DFT (r2SCAN) gives ordered Sr$_{0.5}$Ca$_{0.5}$AuGa [P$\bar{3}$m1] a density of states within about 0.2 eV of the Fermi level of 0.502 states/eV per atom.

hybrid DFT (HSE06) gives a Ge substitutional on Sn (site 4 of 4) in Sn$_{4}$Cu$_{3}$Ag$_{9}$ [Pm] (sublattice concentration 1/8) (remark: doubtful: it includes the strain energy of another functional's geometry) a substitution energy of 0.5 eV.

DFT (r2SCAN) gives the (101) surface plane of GaRuSr [P4/nmm] (3.8 Å thick layer) a density of states within about 0.2 eV of the Fermi level of 0.476 states/eV per atom.

DFT (LDA) predicts that the (001) surface plane of Al$_{2}$GaPAs$_{2}$ [Immm] (5.7 Å thick layer) has a work function of 5.0 eV.

DFT (r2SCAN) predicts that double perovskite WMnCa$_{2}$O$_{6}$ (remark: not the ground state) has a largest spin moment on one atom of 4.285 μB. Experimentally, it has an ordered moment of 4.91 μB (for Mn, 1.9 K, neutron powder diffraction).

MS0 gives a neutral native P interstitial in ordered In$_{0.2}$Ga$_{0.8}$P$_{0.4}$Sb$_{0.6}$ [R3m] (30-atom supercell, elemental reference states) (remark: doubtful: it includes the strain energy of another functional's geometry) a formation energy of 3.0 eV.

DFT-PBEsol predicts that a B substitutional on N (site 2 of 2) in Ta$_{5}$CN$_{4}$ [P$\bar{6}$m2] (sublattice concentration 1/16) has a density of states within about 0.4 eV of the Fermi level of 0.392 states/eV per atom.

SCAN+rVV10 predicts that the (010) surface plane of AuPtCa$_{2}$ [P2$_{1}$/m] (8.8 Å thick layer) (remark: doubtful: it includes the strain energy of another functional's geometry) has a surface energy of 1.1 J/m2.

hybrid DFT (HSE06) gives MoNi4 [I4/m] a calculated band gap of 0.0 eV. As measured, it has a band gap of 0 eV (metallic, no gap).

HSEsol gives PtPd$_{3}$Ge$_{2}$ [C2/c] a calculated band gap of 0.0 eV.

hybrid DFT (HSE06) predicts that Na3Cu3P2Se2S6 [P1] (remark: doubtful: it includes the strain energy of another functional's geometry) has an energy of mixing from Na3Cu3P2S8 and Na3Cu3P2Se8 in the P1 structure of 2.844 meV/atom.

TASK predicts that the (110) surface plane of Ti$_{3}$Ba$_{2}$Se$_{8}$ [C2/m] (13.2 Å thick layer) has an electron affinity of 3.3 eV.

DFT-PBEsol gives an Ag substitutional on Rh in Ga$_{4}$RhIr$_{2}$ [I4/mmm] (sublattice concentration 1/4) a substitution energy of 1.9 eV.

HISS gives the (110) surface plane of Ir$_{4}$TiSc$_{3}$ [P4/mmm] (4.4 Å thick layer) a calculated band gap of 0.0 eV.

DFT-PBEsol predicts that the (001) surface plane of Ni$_{5}$Pt$_{6}$Mo [Immm] (17.1 Å thick layer) has a density of states within about 0.2 eV of the Fermi level of 1.252 states/eV per atom, a spin polarisation near the Fermi level of -33.26 % and a largest spin moment on one atom of 0.522 μB.

hybrid DFT (HSE06) predicts that a K substitutional on Cs (8-fold site) in MnCs$_{3}$H$_{5}$ [I4/mcm] (sublattice concentration 1/12) has a calculated widest gap near the Fermi level of 3.316 eV, a calculated gap between filled and empty levels of 3.316 eV, a net spin moment of the cell of 20 μB and a largest spin moment on one atom of 3.848 μB.